- orthorhombic BaCdSn (space group Cmcm): DFT (r2SCAN) length of lattice vector a 4.952 angstrom, unit cell dimension b 8.571 angstrom, c lattice constant 9.737 angstrom, ρ 5.921 g/cm3, ⟨dNN⟩ 3.156 angstrom, average distance d_avg from Cd to the 3 nearest atoms 2.858 angstrom
- wolframite indium tantalate: DFT (r2SCAN) length of lattice vector a 4.842 angstrom, unit cell dimension b 5.799 angstrom, c lattice constant 5.168 angstrom, ρ 8.235 g/cm3, ⟨dNN⟩ 1.962 angstrom, β angle of the conventional unit cell 91.32 degrees; vs measured: a = 4.829, b = 5.779, c = 5.159 Å (powder XRD, on the paper's own axes)
- orthorhombic Y₂AgAuTe (space group Amm2): DFT (PBEsol) (remark: doubtful) length of lattice vector a 7.188 angstrom, c lattice constant 7.837 angstrom
- perovskite lanthanum scandate, under biaxial strain of +0.8% in the (001) plane: DFT (r2SCAN) length of lattice vector a 5.842 angstrom, unit cell dimension b 8.162 angstrom, c lattice constant 5.641 angstrom, ρ 5.726 g/cm3, ⟨dNN⟩ 2.161 angstrom, minimum first-shell distance around Sc 2.099 angstrom; vs measured: LaScO3 (Pnma): a = 5.794, b = 8.095, c = 5.678 Å (295 K, on the paper's own axes); unstrained LaScO3 (perovskite, Pnma): density 5.786 g/cm³ (from unit-cell volume)
- Mg3Zn2Sn (space group P4/mmm): DFT (r2SCAN) (remark: doubtful: the k-mesh, or the interpolation on it, may be too coarse) length of lattice vector a 3.259 angstrom, c lattice constant 11.01 angstrom
- trigonal ordered In₀.₅Al₀.₅N (space group P3m1), ε_[11̄00] = -0.8%, uniaxial: DFT (r2SCAN) length of lattice vector a 3.291 angstrom, c lattice constant 5.464 angstrom, ρ 5.471 g/cm3, ⟨dNN⟩ 1.947 angstrom, minimum first-shell distance around Al 1.858 angstrom, longest Al bond length in the first coordination shell 1.986 angstrom
- HgZn3S2Te2 (space group P3m1): DFT (r2SCAN) length of lattice vector a 4.125 angstrom, c lattice constant 13.83 angstrom, ρ 5.833 g/cm3, ⟨dNN⟩ 2.475 angstrom
- monoclinic BiSbSeTe₂ (space group P2/m), ε_[010] = +1.5%, uniaxial: r²SCAN+D3(BJ) length of lattice vector a 7.346 angstrom, unit cell dimension b 4.310 angstrom, c lattice constant 10.43 angstrom, ρ 6.868 g/cm3, ⟨dNN⟩ 3.002 angstrom, minimum first-shell distance around Bi 3.046 angstrom
- cubic ordered Hf₀.₅Ti₀.₅Ru (space group Fm3̄m): DFT (r2SCAN) length of lattice vector a 6.306 angstrom, ρ 11.35 g/cm3, ⟨dNN⟩ 2.731 angstrom, minimum first-shell distance around Hf 2.731 angstrom, longest Hf bond length in the first coordination shell 2.731 angstrom
- rhombohedral NaIrSSe (space group R3m): DFT (r2SCAN) length of lattice vector a 3.725 angstrom, c lattice constant 19.40 angstrom, ρ 6.970 g/cm3, ⟨dNN⟩ 2.552 angstrom
- AgCuAsO4 (space group I-4): DFT (r2SCAN) length of lattice vector a 5.667 angstrom, c lattice constant 5.892 angstrom, ρ 5.446 g/cm3, ⟨dNN⟩ 1.832 angstrom, minimum first-shell distance around O 1.700 angstrom, longest O bond length in the first coordination shell 1.700 angstrom
- monoclinic Sr₂AgAl (space group C2): DFT (r2SCAN) length of lattice vector a 5.053 angstrom, unit cell dimension b 11.40 angstrom, c lattice constant 4.574 angstrom, ρ 3.908 g/cm3, ⟨dNN⟩ 2.993 angstrom, average distance d_avg from Al to the 2 nearest atoms 2.597 angstrom